Simulation summary

compound & space group & case & method & remark & cell volume per atom [Å³ per atom] & experiment \\
\hline
TaSbO$_5$ & I4mm & - & DFT-PBE & - & 19 & - \\
SnSiO4 & Pmma & at 3 GPa & PET-MAD-S 1.6 (machine-learned potential) & - & 21 & - \\
VNbTi$_2$Si$_4$ & Pmmm & at 2.5 GPa & DFT-r2SCAN & - & 14 & - \\
ScAlP$_2$ & P3m1 & at 1 GPa & DFT-PBE & - & 23 & - \\
B2 AgF & - & - & DFT-r2SCAN & - & 13 & AgF (Fm-3m): volume = 14.89 Å³/atom (diffraction) \\
PbSnO$_2$ & Cmc2$_1$ & at 4.5 GPa & r2SCAN+rVV10 & - & 16 & - \\
AlB5N6 & Pm & - & rev-vdW-DF2 & - & 9 & - \\
Zr3Ta2Si3 & P63/mcm & - & RPBE & - & 18 & - \\
Sr$_2$TiSnO$_6$ & P4/mmm & - & SevenNet-0 (machine-learned potential) & - & 13 & - \\
HfNi2Si2 & I4/mmm & +2% uniaxial strain along [001] & MACE-MPA-0 (machine-learned potential) & - & 14 & - \\
hcp Co & P63/mmc & - & revPBE & - & 11 & volume = 11.08 Å³/atom (diffraction) \\
ordered Sn$_{0.375}$Ge$_{0.625}$ & P3m1 & under biaxial strain of +0.5% in the (0001) plane & PET-OMat-S (machine-learned potential) & - & 29 & - \\
Li$_2$NbBiO$_6$ & R3 & under biaxial strain of +1.2% in the (0001) plane & MACE-MPA-0 (machine-learned potential) & - & 13 & - \\
SiZr$_2$TiO$_8$ & I$\bar{4}$ & - & DFT-PBEsol & - & 10 & - \\
GaAl$_3$PAs$_3$ & Cm & ε_[010] = +0.8%, uniaxial & WC & - & 22 & - \\
TiNb & I4$_1$/amd & - & MACE-MPA-0 (machine-learned potential) & - & 18 & - \\
GaS & P6$_3$mc & - & PET-MAD-S 1.6+D3(BJ) (machine-learned potential) & - & 21 & GaS (P63/mmc): volume = 21.57 Å³/atom (diffraction) \\
ZrSnSe$_4$ & P2/m & - & rev-vdW-DF2 & - & 26 & - \\
AlNbO$_2$Se$_2$ & Cmmm & - & CHGNet 0.3.0 (machine-learned potential) & - & 16 & - \\
ordered Hf$_{0.5}$Ti$_{0.5}$S$_2$ & P2$_1$/m & - & DFT-PBE & - & 19 & - \\
ordered Mg$_{0.2}$Hg$_{0.8}$O & R3m & - & SevenNet-l3i5+D3(BJ) (machine-learned potential) & - & 17 & - \\
TiTa2NbO8 & Immm & - & DFT-PBEsol & - & 11 & - \\
TiAl & P$\bar{6}$m2 & - & EAM (force field) & - & 17 & - \\
ZrTaC$_2$ & P4/mmm & - & SevenNet-l3i5 (machine-learned potential) & - & 12 & - \\
Ga$_2$AlPAs$_2$ & Imm2 & under biaxial strain of -0.5% in the (001) plane & PET-OMat-S (machine-learned potential) & - & 23 & - \\
Na$_5$InS$_4$ & P2$_1$/m & under biaxial strain of +1.5% in the (010) plane & PET-MAD-S 1.6 (machine-learned potential) & - & 24 & - \\
SbTaBi2I2 & P-6m2 & - & PBE+D3(BJ) & - & 28 & - \\
Hf4Nb2CN5 & P-3m1 & - & MACE-MPA-0 (machine-learned potential) & - & 11 & - \\
AlN & - & - & DFT-r2SCAN & - & 10 & volume = 10.43 Å³/atom (diffraction) \\
CoZrNi$_2$Si$_4$ & Pm & - & SevenNet-l3i5 (machine-learned potential) & doubtful: it relaxed to a cell whose proportions differ from the given one's by over 8% & 13 & - \\
wurtzite AlSb & P63mc & - & PET-MAD-S 1.6 (machine-learned potential) & - & 30 & AlSb (F-43m): volume = 28.86 Å³/atom (diffraction) \\
rock-salt GaN & - & - & WC & - & 9 & GaN (P63mc): volume = 11.52 Å³/atom (diffraction) \\